First-principles data

With HSE06@PBE, we obtain for the rubidium palladium bromide Rb₂PdBr₄ [P4/mmm, tetragonal] (lattice fixed to that of K₂PdBr₄) a computed smallest direct gap of 2.597 eV.
As measured, CdF2 (Fm-3m) has a smallest direct gap of 8.7 eV. Calculations on the cadmium fluoride CdF₂ [P3₁21, trigonal] with WC yield a computed smallest direct gap of 2.138 eV.
Calculations on the manganese cobalt arsenide MnCoAs₄ [P2/m, monoclinic] (-2% biaxial strain parallel to (001)) with PBEsol yield a computed band gap of 0.00 eV.
Calculations on Pb₃SSe₂ [Immm, orthorhombic] (+2.4% biaxial strain parallel to (001)) with SevenNet-0 (machine-learned potential) yield an energy relative to the unstrained cell of 7.250 meV/atom and a mean in-plane stress, positive in tension of 1.616 GPa.
With r2SCAN, we obtain for ordered Sc₀.₅Al₀.₅N [C2/m, monoclinic] (-1.6% biaxial strain parallel to (010)) a computed smallest direct gap of 2.174 eV.
With PET-MAD-S 1.6+D3(BJ) (machine-learned potential), we obtain for ScBi₂SbTe₆ [R3m, rhombohedral] (+1.2% biaxial strain parallel to (0001)) an energy relative to the unstrained cell of 1.863 meV/atom and a mean in-plane stress, positive in tension of 0.741 GPa.
Calculations on FeCo2Pt [P2/m] with SevenNet-l3i5 (machine-learned potential) (remark: without LO-TO splitting) yield a highest zone-center phonon frequency of 254 cm⁻¹.
Calculations on Fe2HfTiO6 [R3] with PBE+U yield a largest spin moment on one atom of 3.681 μB.
With HSE03, we obtain for In₂MnGeTe₅ [P3m1, trigonal] a net magnetic moment of 0.55 μB per atom.
Calculations on Ba2GaTaO6 [P4/mmm] with PBEsol (remark: doubtful) yield a hole mass (harmonic mean over directions) of 1.440 m_e.
Calculations on V₃CN₂ [R32, rhombohedral] (lattice fixed to that of Nb₃CN₂) with r2SCAN yield a density of states within about 0.2 eV of the Fermi level of 0.811 states/eV per atom.
Calculations on intermetallic Cu₃Au₃InSn [Pmm2, orthorhombic] with LDA yield a density of states within about 0.2 eV of the Fermi level of 0.331 states/eV per atom.
Calculations on the copper selenide CuSe [F-43m, cubic] with LDA (VWN) yield a density of states within about 0.2 eV of the Fermi level of 0.776 states/eV per atom and a mean Fermi velocity of 5.471 10⁵ m/s.
Calculations on a two-dimensional (2D) nanosheet of WSeTe (in-plane strain: +1%, biaxial) with PBE yield a lowest optical phonon at the zone centre (negative if imaginary) of 137.0 cm⁻¹.
Calculations on ordered W₀.₅Mo₀.₅Se₁.₅Te₀.₅ [P3m1, trigonal] with PBE+D3(BJ) yield a computed smallest direct gap of 0.965 eV.
Calculations on AsCoO₃ [P4mm, tetragonal] (pressurized to 5 GPa) with PBE yield a density of states within about 0.2 eV of the Fermi level of 0.365 states/eV per atom.
With PBE+U, we obtain for the manganese tin oxide Mn₃SnO₈ [P6₃mc, hexagonal] a volume of 11.5 Å³ per atom.
Calculations on ordered InP₀.₅Sb₀.₅ [P3m1, trigonal] (uniaxial ε_[0001] = +1.5%, ε⊥ = 0) with PBE yield a lowest optical phonon at the zone centre (negative if imaginary) of 39.97 cm⁻¹.
Calculations on the zinc sulfide ZnS [P3m1, trigonal] ((0001) biaxial strain, ε∥ = -3.6%, ε⊥ = 0) with MACE-MPA-0 (machine-learned potential) yield an energy relative to the unstrained cell of 31.21 meV/atom and a mean in-plane stress, positive in tension of -7.527 GPa.
With PBEsol, we obtain for Ti₃Pd₃GeSi₂ [P-62m, hexagonal] (-3.6% biaxial strain parallel to (0001)) a volume of 14.4 Å³ per atom.
Calculations on CaGaAl2As [P3m1] with PBE yield a lowest optical phonon at the zone centre (negative if imaginary) of 73.09 cm⁻¹.
With EAM (force field), we obtain for Cu3Al5 [Pmm2] (-2.25% uniaxial strain along [001], other dimensions held) an energy relative to the unstrained cell of 6.361 meV/atom and a uniaxial stress, positive in tension of -6.806 GPa.
Measurements on unstrained Rh (Fm-3m) find a volume of 13.75 Å³/atom (diffraction). Calculations on hcp Rh [P63/mmc] (-1% uniaxial strain along [0001]) with GFN1-xTB (tight binding) yield a volume of 14.4 Å³ per atom.
With AM05, we obtain for V₂W₃C₂N₃ [Pm, monoclinic] a formation energy of -0.78 eV per atom.